Computed values

Task: estimate the DFT (r2SCAN) result for orthorhombic ordered Ta₀.₆Nb₀.₄N (space group Amm2, No. 38).
Answer: volume 11 Å³ per atom

Experiment gives unstrained CdSe (P63mc) a volume of 28.05 Å³/atom (diffraction).
Task: estimate the PET-OMat-S (machine-learned potential) result for zinc-blende CdSe ((111) plane strained biaxially by +0.75%).
Answer: volume 30 Å³ per atom

When unstrained HfO2 (P21/c) is measured, the volume is 11.53 Å³/atom (diffraction).
Q: What does DFT-PBEsol give for monoclinic HfO₂ ((001) plane strained biaxially by +1.5%)?
A: The volume is 11 Å³ per atom.

Q: What does DFT-PBE give for AuSn8Sb (space group C222) (-2.4% biaxial strain in the (001) plane)?
A: The volume is 28 Å³ per atom.

Q: What does DFT-PBEsol give for tetragonal ordered Si₀.₅Ge₀.₅ (space group I-4m2, No. 119)?
A: The volume is 17 Å³ per atom.

Task: estimate the PBE+D3(BJ) result for orthorhombic InAl₂PAs₂ (space group Imm2, No. 44).
Answer: volume 24 Å³ per atom

Task: estimate the optB88-vdW result for tetragonal ZnSnO₂ (space group P4mm, No. 99).
Answer: volume 17 Å³ per atom

Q: What does PET-OMat-S (machine-learned potential) give for tetragonal Sn₂CGe (space group P-4m2, No. 115)?
A: The volume is 23 Å³ per atom.